DFT results

## YbFe2O4 [R-3m]
revPBE+D3 results
remark: D3 may have made this false
volume: 12.3 Å³/atom
experimental value: volume 12.33 Å³/atom (diffraction)

## 1T-VSe2 [P-3m1]
r2SCAN-L results
lattice constant a: 3.427 Å
lattice constant c: 6.368 Å
experimental value: a = 3.356, c = 6.104 Å (1T trigonal, powder X-ray diffraction)

## Ba2GdInSe5 [Cmc2_1]
vdW-DF-cx results
volume: 29.2 Å³/atom
experimental value: volume 29.57 Å³/atom (153 K, diffraction)

## monoclinic ZnAs2, on the r2SCAN structure
r2SCANh results
calculated least direct gap: 0.95 eV
experimental value: band gap 1.05 eV (monoclinic, exciton optical spectroscopy)

## MnSn2 [I4/mcm]
DFT (PBEsol) results
spin moment of Mn: 2.21 μB
experimental value: ordered moment 2.33 μB (for Mn)

## rhombohedral CsGeCl3
RPBE results
remark: it relaxed far from the starting structure
volume: 44.0 Å³/atom

## HgIn2Te4 [I-42m], on the r2SCAN+rVV10 structure
G0W0 from HSE06 results
calculated least direct gap: 1.46 eV
experimental value: band gap 0.9 eV (defect stannite, single crystal, 300 K, direct, E perpendicular to c, electroreflectance)

## Li2ZnGe [F-43m]
vdW-DF3-opt2 results
formation energy: -0.35 eV/atom

## β-LiGaO2
r2SCAN+rVV10 results
volume: 10.6 Å³/atom
experimental value: volume 10.75 Å³/atom (diffraction)

## Cr2SiO4 [Fddd]
HSE06+D3 results
remark: D3 may have made this false
formation energy: -2.46 eV/atom

## Y3Ga5O12 [Ia-3d], on the r2SCAN structure
r2SCAN with its own U and V results
calculated band gap: 4.27 eV
experimental value: band gap 6.6 eV (garnet, 298 K)

## PbCuAsS3 [Pmn2_1], on the r2SCAN structure
HSE06 with spin-orbit coupling results
calculated least direct gap: 1.28 eV
experimental value: band gap 1.33 eV (295 K)